Simulation summary

Formula & Symmetry & Case & Functional & Remark & Result & experimental value \\
\hline
InLu$_{3}$C & Pm-3m, #221 & - & GGA-PBEsol & - & Poisson's ratio ν$_{H}$ in the Hill approximation 0.172; speed of sound (longitudinal, polycrystalline) 4.401 km s⁻¹; transverse sound velocity v$_{t}$ of the polycrystalline aggregate 2.769 km s⁻¹; Debye temperature (elastic) 328.8 K & - \\
cubic ScN & - & - & GGA-PBEsol & - & Poisson's ratio ν$_{H}$ in the Hill approximation 0.190; speed of sound (longitudinal, polycrystalline) 9.950 km s⁻¹; transverse sound velocity v$_{t}$ of the polycrystalline aggregate 6.152 km s⁻¹; Debye temperature (elastic) 904.9 K & Debye temperature 721 K \\
MoTiN & I4$_{1}$md, #109 & - & GGA-PBEsol & doubtful & Poisson's ratio ν$_{H}$ in the Hill approximation 0.301; speed of sound (longitudinal, polycrystalline) 6.446 km s⁻¹ & - \\
alpha-AlF$_{3}$ & - & - & GGA-PBEsol & doubtful & Poisson's ratio ν$_{H}$ in the Hill approximation -0.010 & - \\
rock-salt CaSe & Fm-3m & - & GGA-PBEsol & - & Poisson's ratio ν$_{H}$ in the Hill approximation 0.228; speed of sound (longitudinal, polycrystalline) 5.018 km s⁻¹; transverse sound velocity v$_{t}$ of the polycrystalline aggregate 2.980 km s⁻¹; Debye temperature (elastic) 334.4 K & - \\
rock-salt MgSe & Fm-3m, #225 & at 3 GPa & GGA-PBEsol & - & Poisson's ratio ν$_{H}$ in the Hill approximation 0.234; speed of sound (longitudinal, polycrystalline) 5.696 km s⁻¹; transverse sound velocity v$_{t}$ of the polycrystalline aggregate 3.354 km s⁻¹; Debye temperature (elastic) 411.9 K & - \\
C15 NaAu$_{2}$ & - & - & GGA-PBEsol & - & Poisson's ratio ν$_{H}$ in the Hill approximation 0.336; speed of sound (longitudinal, polycrystalline) 3.347 km s⁻¹; transverse sound velocity v$_{t}$ of the polycrystalline aggregate 1.663 km s⁻¹; Debye temperature (elastic) 205.6 K & - \\
fcc Ba & - & - & GGA-PBEsol & doubtful & Poisson's ratio ν$_{H}$ in the Hill approximation 0.261 & Ba (bcc, Im-3m): Poisson's ratio 0.28 \\
CaF2 & Fm-3m & - & GGA-PBE & - & Poisson's ratio ν$_{H}$ in the Hill approximation 0.290; speed of sound (longitudinal, polycrystalline) 6.476 km s⁻¹; transverse sound velocity v$_{t}$ of the polycrystalline aggregate 3.519 km s⁻¹; Debye temperature (elastic) 485.1 K & Poisson's ratio 0.29 (fluorite, isotropic polycrystal average), longitudinal speed of sound 6800 m/s, or 6.8 km/s, transverse speed of sound 3.62 km/s (fluorite, isotropic polycrystal average), Debye temperature 470 K (calorimetric, fit at T near theta/2) \\
fluorite-type SrCl$_{2}$ & Fm-3m, #225 & - & GGA-PBEsol & - & Poisson's ratio ν$_{H}$ in the Hill approximation 0.326; speed of sound (longitudinal, polycrystalline) 4.268 km s⁻¹; transverse sound velocity v$_{t}$ of the polycrystalline aggregate 2.170 km s⁻¹; Debye temperature (elastic) 240.0 K & Poisson's ratio 0.327 (fluorite, single crystal, 298 K, isotropic Hill average from single-crystal elastic constants, Brillouin scattering), longitudinal speed of sound 4.284 km/s (fluorite, single crystal, 298 K, isotropic Hill average from single-crystal elastic constants, Brillouin scattering), transverse speed of sound 2.173 km/s (fluorite, 298 K, isotropic Hill average from single-crystal constants, Brillouin scattering elastic constants), Debye temperature 224 K (fluorite, calorimetric, from low-temperature specific heat) \\
antiperovskite Ca$_{3}$NGe & - & - & GGA-PBEsol & - & Poisson's ratio ν$_{H}$ in the Hill approximation 0.224; speed of sound (longitudinal, polycrystalline) 5.987 km s⁻¹; transverse sound velocity v$_{t}$ of the polycrystalline aggregate 3.573 km s⁻¹; Debye temperature (elastic) 422.8 K & - \\
Nb7Au & Im-3m & - & GFN1-xTB (tight binding) & - & Poisson's ratio ν$_{H}$ in the Hill approximation 0.323; speed of sound (longitudinal, polycrystalline) 4.361 km s⁻¹; transverse sound velocity v$_{t}$ of the polycrystalline aggregate 2.229 km s⁻¹; Debye temperature (elastic) 284.9 K & - \\
rock-salt RbI & - & - & GGA-PBEsol & - & Poisson's ratio ν$_{H}$ in the Hill approximation 0.294; speed of sound (longitudinal, polycrystalline) 2.232 km s⁻¹; transverse sound velocity v$_{t}$ of the polycrystalline aggregate 1.206 km s⁻¹; Debye temperature (elastic) 109.9 K & Poisson's ratio 0.309 (298.15 K), longitudinal speed of sound 2.24 km/s (B1, polycrystal), transverse speed of sound 1.198 km/s (298 K), Debye temperature 103 K (from elastic constants) \\
rock-salt LiH & - & at 10 GPa & GGA-PBEsol & - & Poisson's ratio ν$_{H}$ in the Hill approximation 0.142; speed of sound (longitudinal, polycrystalline) 12.39 km s⁻¹; transverse sound velocity v$_{t}$ of the polycrystalline aggregate 8.003 km s⁻¹; Debye temperature (elastic) 1403 K & LiH (Fm-3m) at ambient pressure: Poisson's ratio 0.106 (isotropic average of measured elastic constants), longitudinal speed of sound 10.05 km/s (polycrystal, 298 K, 7Li isotope, ultrasound), transverse speed of sound 7.18 km/s (polycrystal, 298 K, 6Li isotope, ultrasound), Debye temperature 936 K (0 to 298 K, calorimetric, average over temperature range) \\
cubic CdF$_{2}$ & - & - & GGA-PBEsol & - & Poisson's ratio ν$_{H}$ in the Hill approximation 0.368; speed of sound (longitudinal, polycrystalline) 4.857 km s⁻¹; transverse sound velocity v$_{t}$ of the polycrystalline aggregate 2.217 km s⁻¹; Debye temperature (elastic) 315.9 K & Poisson's ratio 0.36 (fluorite, 295 K, Hill average of single-crystal constants, ultrasonic pulse), longitudinal speed of sound 4.829 km/s (fluorite, 295 K, Hill average of single-crystal constants, ultrasonic pulse), transverse speed of sound 2.26 km/s (fluorite, 295 K, Hill average of single-crystal constants, ultrasonic pulse), Debye temperature 317 K (CaF2 type, 298 K, diffraction, X-ray Debye-Waller factors) \\
AuCs & Pm-3m, #221 & - & GGA-PBEsol & - & Poisson's ratio ν$_{H}$ in the Hill approximation 0.271; speed of sound (longitudinal, polycrystalline) 1.847 km s⁻¹; transverse sound velocity v$_{t}$ of the polycrystalline aggregate 1.036 km s⁻¹; Debye temperature (elastic) 104.2 K & Debye temperature 72 K (CsCl type, from Moessbauer data, at 1 bar, Au-197 Moessbauer) \\
rock-salt BaTe & Fm-3m, #225 & +2% biaxial strain in the (001) plane & GGA-PBEsol & - & Poisson's ratio ν$_{H}$ in the Hill approximation 0.244; speed of sound (longitudinal, polycrystalline) 3.141 km s⁻¹; transverse sound velocity v$_{t}$ of the polycrystalline aggregate 1.828 km s⁻¹; Debye temperature (elastic) 171.8 K & - \\
rock-salt PbSe & - & - & DFT-LDA & - & Poisson's ratio ν$_{H}$ in the Hill approximation 0.272; speed of sound (longitudinal, polycrystalline) 3.419 km s⁻¹; transverse sound velocity v$_{t}$ of the polycrystalline aggregate 1.914 km s⁻¹; Debye temperature (elastic) 210.1 K & Poisson's ratio 0.28, longitudinal speed of sound 3200 m/s (300 K, ultrasonic pulse-echo), transverse speed of sound 1760 m/s (NaCl type), Debye temperature 138 K (cubic, single crystal) \\
antifluorite Rb2Se & Fm-3m & - & GGA-PBEsol & - & Poisson's ratio ν$_{H}$ in the Hill approximation 0.303; speed of sound (longitudinal, polycrystalline) 2.744 km s⁻¹; transverse sound velocity v$_{t}$ of the polycrystalline aggregate 1.459 km s⁻¹; Debye temperature (elastic) 139.7 K & - \\
In$_{4}$P$_{3}$As & P-43m, #215 & - & GGA-PBEsol & - & Poisson's ratio ν$_{H}$ in the Hill approximation 0.292; Vickers hardness H$_{V}$ from an empirical formula 4.643 GPa; speed of sound (longitudinal, polycrystalline) 4.581 km s⁻¹; transverse sound velocity v$_{t}$ of the polycrystalline aggregate 2.482 km s⁻¹; Debye temperature (elastic) 278.1 K & - \\
AgCuAl2 & Pmm2 & - & GGA-PBEsol & - & Poisson's ratio ν$_{H}$ in the Hill approximation 0.341; speed of sound (longitudinal, polycrystalline) 5.144 km s⁻¹; transverse sound velocity v$_{t}$ of the polycrystalline aggregate 2.529 km s⁻¹; Debye temperature (elastic) 344.8 K & - \\
Lu3InP & Pm-3m & - & GGA-PBEsol & - & Poisson's ratio ν$_{H}$ in the Hill approximation 0.237; speed of sound (longitudinal, polycrystalline) 3.908 km s⁻¹; transverse sound velocity v$_{t}$ of the polycrystalline aggregate 2.293 km s⁻¹; Debye temperature (elastic) 257.1 K & - \\
CaI$_{2}$ & Pnnm, #58 & - & GGA-PBEsol & doubtful & Poisson's ratio ν$_{H}$ in the Hill approximation 0.302 & - \\
NaCl-type HfC & - & - & GGA-PBE & - & Poisson's ratio ν$_{H}$ in the Hill approximation 0.196; speed of sound (longitudinal, polycrystalline) 6.230 km s⁻¹; transverse sound velocity v$_{t}$ of the polycrystalline aggregate 3.832 km s⁻¹; Debye temperature (elastic) 540.4 K & Poisson's ratio 0.166 (ceramic), Debye temperature 549 K (NaCl type, calorimetric) \\